| Compound | Space group | Case | measured | Theory | Remark | Result |
|---|---|---|---|---|---|---|
| Ag2Cu | I4/mmm | - | - | DFT (PBEsol) | - | room-temperature resistivity 2.3 μΩ-cm |
| Zn2HfO4 | C2/m | - | - | DD-RSH-CAM | - | calculated Eg 5.99 eV |
| CaSn2 | P-3m1 | - | - | HISS | - | atomic volume 30.6 Å^3/atom |
| ZnCdAl2Br8 | P1 | - | - | r2SCAN+D3(BJ) | without LO-TO splitting | highest-frequency Γ mode without LO–TO splitting 448 cm-1 |
| C2FNO | P-1 | - | - | rVV10 | - | heat of formation -0.52 eV per atom |
| Ba3Sb2O8 | R-3m | - | - | DFT (PBEsol) | without LO-TO splitting | highest-frequency Γ mode without LO–TO splitting 750 cm-1 |
| RuTi | R-3m | - | - | DFT (r2SCAN) | - | elastic tensor component C33 354.7 GPa; elastic tensor component C44 139.8 GPa; maximum zone-centre phonon frequency ω_max of the modelled cell 282.8 cm-1; Poisson's ratio (Voigt–Reuss–Hill average) 0.284; polycrystalline longitudinal elastic wave velocity vl 6.723 km/s; transverse wave speed cT in a polycrystalline solid 3.694 km/s |
| BeCd3Se2Te2 | Pmm2 | - | - | r2SCAN+D3(BJ) | doubtful | total (electronic + ionic) dielectric constant 10.6 |
| CuBiOTe | P4/nmm | uniaxially strained by +1.5% along [100], zero transverse strain | - | PET-MAD-S 1.6 (machine-learned potential) | - | lowest zone-center optical phonon frequency (negative if imaginary) 30.28 cm-1 |
| SiCl4 | I-42m | - | SiCl4 (phase not stated): density 1.9 g/cm³ (176 K, solid) | HSE06+D3 | - | crystal density 1.786 g/cc; mean NN distance 2.017 Å; lattice parameter a 5.575 Å; c lattice constant 10.17 Å; mean radius of the first coordination shell around the chlorine site 2.017 Å |
| C | Fd-3m | -1.2% uniaxial strain along [111] | unstrained C (Fd-3m): refractive index 2.418 (at 589 nm); unstrained C (diamond, Fd-3m): electronic permittivity 5.5 (300 K); unstrained C (graphite, P63/mmc): size of the birefringence 0.5 (single crystal) | r2SCAN+D4 | - | lowest zone-center optical phonon frequency (negative if imaginary) 1333 cm-1; relative permittivity εr (electronic contribution, averaged over directions) 5.756; isotropically averaged refractive index n(λ → ∞) 2.399; signed birefringence (nε − nω) -0.030 |
| ZrSSe | P-3m1 | - | - | rVV10 | - | heat of formation -1.51 eV per atom |
| AuGaS2 | R-3m | - | - | DFT (PBEsol) | - | electron band mass 0.24 m₀ |
| HfCuGa2 | P4/mmm | at the lattice parameters of TaCuGa2 | - | hybrid DFT (HSE06) | - | calculated Eg 0.00 eV |
| NbRu2Al | Fm-3m | under uniaxial strain of -1.6% in the [001] direction | unstrained NbRu2Al (Fm-3m): volume 14.43 Å³/atom (diffraction) | rMS-RPBEl | - | atomic volume 14.5 Å^3/atom |
| Ti2PtAl3 | P3m1 | - | - | r2SCAN-L | - | atomic volume 16.1 Å^3/atom |
| Mg3VO4 | P2/c | - | - | GW (G0W0 from r2SCAN) | - | calculated Eg 3.27 eV |
| KNaAg2C4N4 | P2/m | - | - | DFT (PBEsol) | - | calculated direct gap Eg,dir 3.017 eV |
| Ba2Ir2CuRhB4 | C222 | - | - | r2SCAN+rVV10 | - | heat of formation -0.40 eV per atom |
| WFe2Ni | P4/mmm | at 5 GPa | - | TASK | - | average DOS within approximately ±0.2 eV of the Fermi level 0.602 states/eV per atom; average vF 3.481 10⁵ m/s; spin polarisation near the Fermi level -9.83 %; maximum local spin moment 1.972 μB |
| Cu2HgTiSe2Te2 | Fmm2 | - | - | hybrid DFT (HSE06) | doubtful: it includes the strain energy of another functional's geometry | heat of formation -0.49 eV per atom |
| BaPdInGa | R3m | - | - | DFT (PBEsol) | - | K0 53 GPa |
| BeMg4Se3Te2 | Imm2 | - | - | hybrid DFT (HSE06) | doubtful | directionally averaged hole effective mass (harmonic mean) 0.760 m₀ |
| Zn5SSe4 | R3m | - | - | MACE-MPA-0+D3(BJ) (machine-learned potential) | - | atomic volume 22.1 Å^3/atom |